Calculated properties

* triclinic Si2Bi3PO14 in P1, no. 1: HSE06+D3(BJ) calculated Eg^dir 1.710 eV
* tetragonal AlSb (aluminum antimonide) in P4/mmm, no. 123: PBE lowest zone-centre optic mode frequency (negative when imaginary) 105.8 cm^-1
* Zr3NbC4 in R-3m: PBE cell volume per atom 13 A^3/atom
* Sn4SSe3 in Pmmm, on the lattice of Cd4SSe3: optB86b-vdW calculated E_gap 0.0 eV [measured: unstrained Sn4SSe3 (alloy, Pnma): band gap 0.99 eV (77 K)]
* tetragonal Pb2RuNbO6 in P4/mmm, no. 123: SCAN density of states within about 0.2 eV of the Fermi energy 0.477 states/eV per atom, largest on-site spin moment 0.000 μ_B
* MnBiSbTe4, 2D sheet: HSE06 EA 3.8 eV
* LaNd3Zr4O14 in R-3m, -1.5% biaxial strain in the (11-20) plane: PBEsol (remark: doubtful: the reference from which the result counts may be unsound) strain-induced change in total energy -6.825 meV/atom
* tetragonal Pb4SnSe5 in I4/mmm, no. 139, +1% biaxial strain in the (001) plane: GFN1-xTB (tight binding) strain-induced change in total energy 4.262 meV/atom, average in-plane normal stress (+ tensile, − compressive) 2.715 GPa
* orthorhombic Hf3TiO8 in Amm2, no. 38, on the lattice of Hf3ZrO8: SCAN (remark: doubtful) reciprocal of the direction-averaged inverse hole effective mass 1.561 m_0
* tetragonal perovskite PbVO3, +2.25% biaxial strain in the (001) plane, other dimensions held: r2SCAN (remark: doubtful) reciprocal of the direction-averaged inverse hole effective mass 8.106 m_0
* FeBr2, sheet: r2SCAN work function Φ 5.3 eV
* Mo2ReS6 in Cm: PBE+D3(BJ) lattice parameter a 16.32 Å, b-axis length 3.132 Å, lattice parameter c 6.250 Å, density ρ 6.194 g/cc, average nearest-neighbor distance 2.388 Å, interaxial angle β in the conventional cell 106.8 deg
* hexagonal MoVP2Br2 in P-6m2, no. 187: r2SCAN+rVV10 cell volume per atom 21 A^3/atom
* monoclinic TiSiO4 (titanium orthosilicate) in P2, no. 3: PBEsol calculated Eg^dir 4.034 eV
* Sc2BiAlO6 in R3, -2% uniaxial strain along [0001]: SevenNet-0 (machine-learned potential) strain-induced change in total energy 2.279 meV/atom, uniaxial normal stress (compression negative) -2.994 GPa
* rhombohedral InGa3P4 in R3m, no. 160, +2.4% biaxial strain in the (11-20) plane, other dimensions held: r2SCAN+rVV10 electron band mass 0.10 m_0